First-principles data

NiAs-type IrSn, at p = 3 GPa / GAM / volume 19.8 Å³ per atom [expt.: IrSn (P63/mmc) at ambient pressure: volume 19.05 Å³/atom (diffraction)]
NbCoGa2 [P4/mmm] / optB86b-vdW+SOC / density of states within about 0.2 eV of the Fermi level 0.531 states/eV per atom / largest spin moment on one atom 0.371 μB / largest orbital moment on one atom, in size 0.019 μB
Zn3Al5 [Cmmm] / HSE06 / formation energy 0.04 eV per atom
ZrS2 [P6_3mc], using the VS2 cell parameters / HSE06 / theoretical band gap 0.00 eV [expt.: unstrained ZrS2 (1T, P-3m1): band gap 1.68 eV]
MgHgS2 [R3m], at 4 GPa / PBEsol (remark: without LO-TO splitting) / highest zone-center phonon frequency 369 cm⁻¹
VHf2S2Se4 [C2], using the SnHf2S2Se4 cell parameters / r²SCAN / density of states within about 0.2 eV of the Fermi level 0.365 states/eV per atom / spin polarisation near the Fermi level 72.91 % / largest spin moment on one atom 1.466 μB
GaO [Imm2], uniaxial [010] strain of +1%, laterally clamped / GFN1-xTB (tight binding) / energy relative to the unstrained cell 0.630 meV/atom / uniaxial stress, positive in tension 1.225 GPa
Sc3Ir2Ag [P4/mmm] / PBEsol / shear modulus (Hill average) 54.10 GPa / Young's modulus (Hill average) 143.1 GPa / elastic constant C11 209.5 GPa / elastic constant C12 107.0 GPa / elastic constant C13 105.6 GPa / elastic constant C33 163.4 GPa
HfWC [P31m] / PET-OMAD-S (machine-learned potential) / shear modulus (Hill average) 131.1 GPa / Young's modulus (Hill average) 333.3 GPa / elastic constant C11 406.1 GPa / elastic constant C12 144.2 GPa / elastic constant C13 168.5 GPa / elastic constant C33 412.6 GPa
Y2NbVO8 [I-4] / PET-OMat-S (machine-learned potential) / volume 12.5 Å³ per atom
Zn5S4Te [Imm2] / PBEsol (remark: doubtful) / mean electronic relative permittivity 6.807 / long-wavelength refractive index (mean over directions) 2.609
NbNiCu2 [Pmmn] / BLYP / density of states within about 0.2 eV of the Fermi level 0.619 states/eV per atom